First-principles data

At the DFT-r2SCAN level, O₁₂Si₃Sr₃Tb₂ [Ia-3d, no. 230] shows a K of 124 GPa, a shear elastic modulus of 62 GPa and a modulus of elasticity in tension of 160 GPa.
At the r2SCAN+rVV10 level, F₃TlZn [Pm-3m, no. 221] shows a K of 92 GPa, a shear elastic modulus of 37 GPa and a modulus of elasticity in tension of 97 GPa.
According to DFT-r2SCAN, GaO₂Tl [P2₁2₁2₁, no. 19] has a K of 68 GPa, a shear elastic modulus of 26 GPa and a modulus of elasticity in tension of 69 GPa.
According to r2SCAN+rVV10, CsMo3S3 [P63/m] has a K of 40 GPa, a shear elastic modulus of 21 GPa and a modulus of elasticity in tension of 54 GPa.
According to r2SCAN+rVV10, Ga₂Ge₂Mn₄Y [I4/mmm, no. 139] has a K of 91 GPa, a shear elastic modulus of 68 GPa and a modulus of elasticity in tension of 164 GPa.
According to DFT-r2SCAN, Mg3BN3 [P63/mmc] has a K of 108 GPa, a shear elastic modulus of 41 GPa and a modulus of elasticity in tension of 110 GPa.
At the DFT-PBEsol level, BaNi2V2O8 [R-3] shows a K of 74 GPa, a shear elastic modulus of 42 GPa and a modulus of elasticity in tension of 106 GPa.
At the DFT-r2SCAN level, MnRh₂Ti [Fm-3m, no. 225] shows a K of 198 GPa, a shear elastic modulus of 84 GPa and a modulus of elasticity in tension of 221 GPa.
At the r2SCAN+rVV10 level, BrClHg [Pnma, no. 62] shows a K of 16 GPa, a shear elastic modulus of 5 GPa and a modulus of elasticity in tension of 13 GPa.
At the r2SCAN+rVV10 level, BaI₄SiSr₃ [C2/m, no. 12] shows a K of 17 GPa, a shear elastic modulus of 10 GPa and a modulus of elasticity in tension of 26 GPa.
At the DFT-r2SCAN level, ScSi₂Ti [Pbcm, no. 57] shows a K of 126 GPa, a shear elastic modulus of 85 GPa and a modulus of elasticity in tension of 209 GPa.
At the r2SCAN+rVV10 level, KSrCl3 [R-3] shows a K of 20 GPa, a shear elastic modulus of 6 GPa and a modulus of elasticity in tension of 16 GPa.
At the r2SCAN+rVV10 level, Mn₂NZr [P4/nmm, no. 129] shows a K of 141 GPa, a shear elastic modulus of 103 GPa and a modulus of elasticity in tension of 249 GPa.
At the r2SCAN+rVV10 level, zinc blende beryllium selenide [F-43m, no. 216] shows a K of 81 GPa, a shear elastic modulus of 57 GPa and a modulus of elasticity in tension of 139 GPa. As measured, it has a bulk modulus of 92.2 GPa.
According to DFT-r2SCAN, Be18Al2SiC11 [P3m1] has a K of 196 GPa, a shear elastic modulus of 194 GPa and a modulus of elasticity in tension of 438 GPa.
According to DFT-r2SCAN, BaTl2 [P63/mmc] has a K of 31 GPa, a shear elastic modulus of 20 GPa and a modulus of elasticity in tension of 50 GPa.
At the DFT-PBEsol level, NpSi₂ (neptunium disilicide) [I4₁/amd, no. 141] shows a K of 123 GPa, a shear elastic modulus of 74 GPa and a modulus of elasticity in tension of 185 GPa.
At the r2SCAN+U level, CuFeNa₂O₄ [R-3m, no. 166] shows a K of 127 GPa, a shear elastic modulus of 80 GPa and a modulus of elasticity in tension of 199 GPa.
At the DFT-r2SCAN level, Al₂Ru [I4/mmm, no. 139] shows a K of 185 GPa, a shear elastic modulus of 139 GPa and a modulus of elasticity in tension of 333 GPa.
At the DFT-r2SCAN level, sinoite (disilicon dinitride oxide) shows a K of 136 GPa, a shear elastic modulus of 102 GPa and a modulus of elasticity in tension of 244 GPa. In experiments on it, the shear modulus is 92 GPa (ceramic, hot-pressed) and the Young's modulus is 222 GPa (ceramic, hot pressed with 5 wt% MgO, 99% dense).
According to r2SCAN+rVV10, CIY [C2/m, no. 12] has a K of 31 GPa, a shear elastic modulus of 17 GPa and a modulus of elasticity in tension of 42 GPa. In the lab, CIY (C2/m) shows a bulk modulus of 37 GPa (layered monoclinic C2/m, 300 K, neutron powder diffraction under pressure).
According to r2SCAN+U, FeHPO₃ (iron(II) phosphite) [Pnma, no. 62] has a K of 79 GPa, a shear elastic modulus of 48 GPa and a modulus of elasticity in tension of 120 GPa.
At the DFT-PBEsol level, Hf₃Ir₃Ta₂ [P6₃/mcm, no. 193] shows a K of 215 GPa, a shear elastic modulus of 78 GPa and a modulus of elasticity in tension of 208 GPa.
According to r2SCAN+rVV10, Mg₅(OH)₁₀·18H₂O [P1, no. 1] has a K of 36 GPa, a shear elastic modulus of 19 GPa and a modulus of elasticity in tension of 47 GPa.
At the DFT-r2SCAN level, SrLaRu4As4 [C2/m] shows a K of 96 GPa, a shear elastic modulus of 49 GPa and a modulus of elasticity in tension of 126 GPa.
At the DFT-r2SCAN level, GaIr₂Pa [P6₃/mmc, no. 194] shows a K of 204 GPa, a shear elastic modulus of 55 GPa and a modulus of elasticity in tension of 151 GPa.
According to r2SCAN+rVV10, SrCaCu4S4 [P-3m1] has a K of 84 GPa, a shear elastic modulus of 34 GPa and a modulus of elasticity in tension of 90 GPa.
According to r2SCAN+rVV10, Br₃Cl₃Cs₄Rb₂ [I4/mmm, no. 139] has a K of 20 GPa, a shear elastic modulus of 11 GPa and a modulus of elasticity in tension of 28 GPa.
According to DFT-r2SCAN, Al₂Ba₂O₇Pb₂ [P-3, no. 147] has a K of 72 GPa, a shear elastic modulus of 37 GPa and a modulus of elasticity in tension of 95 GPa.
At the DFT-r2SCAN level, B-vanadium(V) oxide [C2/c, no. 15] shows a K of 134 GPa, a shear elastic modulus of 65 GPa and a modulus of elasticity in tension of 167 GPa. In experiments on V2O5 (Pmmn), the bulk modulus is 50 GPa.
According to DFT-r2SCAN, TaBO4 [I41/amd] has a K of 299 GPa, a shear elastic modulus of 171 GPa and a modulus of elasticity in tension of 432 GPa.
At the r2SCAN+rVV10 level, LiN₂Ta [R-3m, no. 166] shows a K of 155 GPa, a shear elastic modulus of 108 GPa and a modulus of elasticity in tension of 263 GPa.